hexagonal Yb2Sn (P63/mmc), neutral antisite Sn on the Yb sublattice (11-fold site), 36-atom simulation cell | PBEsol | density of electronic states g(E) within roughly 0.4 eV on either side of the Fermi level: 0.223 states/eV per atom
γ-palladous chloride, two-dimensional (2D) nanosheet, 1-layer-thick film | mTASK | CBM depth below vacuum: 5.31 eV
Cs4BeP2 (R-3m), (11-20) surface, 9.0 Å film | r2SCAN+SOC | VBM depth below vacuum: 2.27 eV
ScGa4AlN6 (P3m1), neutral Sc-on-Ga antisite (site 1 of 4), 36-atom cell, from the pure elements | PET-OMat-S (machine-learned potential) | defect formation enthalpy ΔHf: -2.02 eV
orthorhombic MgY6Ru5 (Immm), (001) surface plane, t_film = 21.6 Å | r2SCAN+SOC | density of electronic states g(E) within roughly 0.2 eV on either side of the Fermi level: 0.709 states/eV per atom
tetragonal FePt2 (I41/amd), (001) surface plane, t_film = 5.7 Å | PBEsol | mean nearest-neighbour distance: 2.702 Å | extent of the slab's atomic coordinates along the surface normal: 3.860 Å | min. internuclear distance: 2.699 Å
1T-platinum(IV) selenide | optB88-vdW | density of electronic states g(E) within roughly 0.4 eV on either side of the Fermi level: 0.243 states/eV per atom
cubic Pd3S4 (Fd-3m) | r2SCAN | a-axis length: 10.04 Å
monoclinic gallium monoselenide (C2/m), two-dimensional (2D) nanosheet, 1-layer-thick film | HSE06+D3(BJ) | calculated E_gap: 2.79 eV; vs observed: GaSe (monolayer, P-6m2): band gap = 3.5 eV (monolayer, film, scanning tunnelling spectroscopy)
MoReS4, neutral Mo vacancy (site 1 of 2) in a sheet, 36-atom simulation cell | PBEsol (remark: doubtful: a missing or small moment may come from starting with too little spin, or none) | work function: 4.83 eV
hexagonal Mg3RuPd2Sn3 (P-62m), (10-10) surface plane, t_film = 19.7 Å | PBEsol | work function: 4.35 eV
monoclinic FePdPt3 (Cm) | HSE06 | calculated E_gap: 0.00 eV
monoclinic Cu2CdSiS2Te2 (C2) | r2SCAN | calculated max. energy gap near EF: 0.981 eV | calculated HOMO-LUMO gap: 0.981 eV
Zr3N2 (Immm), neutral Zr vacancy (site 1 of 2), 35-atom cell | MGGAC | density of electronic states g(E) within roughly 0.4 eV on either side of the Fermi level: 0.422 states/eV per atom
SnGe4O9 (C2), neutral Sn interstitial, 28-atom cell, from the pure elements | PBEsol | defect formation enthalpy ΔHf: 1.21 eV
tetragonal Sc5PdNi4 (P4/mmm), (110) surface plane, t_film = 6.7 Å | AM05 (remark: doubtful: it includes the strain energy of another functional's geometry) | γ_surf: 1.59 J/m2
orthorhombic RbNa2As (Pmmn) | PBEsol | incompressibility: 16 GPa
trigonal In4Ga2TeSe5 (P3m1), Zn incorporated on the Ga sublattice (next to 1 In and 3 Se), site fraction 1/6 | r2SCAN+D3(BJ) | a-axis length: 3.999 Å | lattice constant c: 24.73 Å | avg. dopant–NN distance (4 neighbors): 2.540 Å | per-atom volume change ΔV/V0: -0.901 %
Cs2CaI4 (I4/mmm), (100) surface, 9.1 Å film | r2SCAN | calculated smallest direct gap: 4.263 eV
rhombohedral IrSF (R3m), Sb incorporated on the S sublattice, site fraction 1/16 | rVV10 | substitutional energy: 1.40 eV
Hf2Mo2C3 (C2/m), (001) surface, 15.6 Å film | PBEsol | calculated E_gap: 0.00 eV
Sb6STe8, sheet | r2SCAN+D3(BJ) (remark: doubtful) | CBM depth below vacuum: 4.44 eV
CaH2O2 (P-3m1), neutral Ca vacancy, 45-atom cell | r2SCAN+D3(BJ) (remark: doubtful: the result may have an error that comes from the set-up or the analysis) | maximum spin magnetic moment on a single atom: 0.109 μB
cubic ZrPtZnIn (F-43m), (110) surface plane, t_film = 6.9 Å | r2SCAN+SOC | calculated E_gap: 0.00 eV
monoclinic AlTiNbO6 (Cc) | HSE06 | calculated max. energy gap near EF: 4.866 eV | calculated HOMO-LUMO gap: 4.866 eV
rhombohedral CaPdCuZn (R3m), Sr incorporated on the Ca sublattice, site fraction 1/8 | r2SCAN+SOC (remark: doubtful: it includes the strain energy of another functional's geometry) | substitutional energy: 0.07 eV
monoclinic Sc3TeSe (P21/m), (010) surface plane, t_film = 3.9 Å | r2SCAN | work function: 3.20 eV
monoclinic SrSb2 (P21/m), (110) surface plane, t_film = 12.7 Å | HSE06 | calculated E_gap: 0.00 eV
Ta7Mo (R-3m), (11-20) surface, 9.2 Å film | HSE06 | density of electronic states g(E) within roughly 0.2 eV on either side of the Fermi level: 0.834 states/eV per atom
C14 TaCo2 (P63/mmc), Zn incorporated on the Co sublattice (site 1 of 2), site fraction 1/24 | HSE06 (remark: doubtful) | substitutional energy: -0.14 eV
Tl2Cu2SnSe4 (Fmm2) | SevenNet-0 (machine-learned potential) | cell volume per atom: 25.7 Å³/atom
monoclinic Ge4SSe3 (P21), Ga incorporated on the Ge sublattice (site 4 of 4), site fraction 1/16 | PET-OMAD-S (machine-learned potential) (remark: doubtful: it includes the strain energy of another functional's geometry) | substitutional energy: -0.05 eV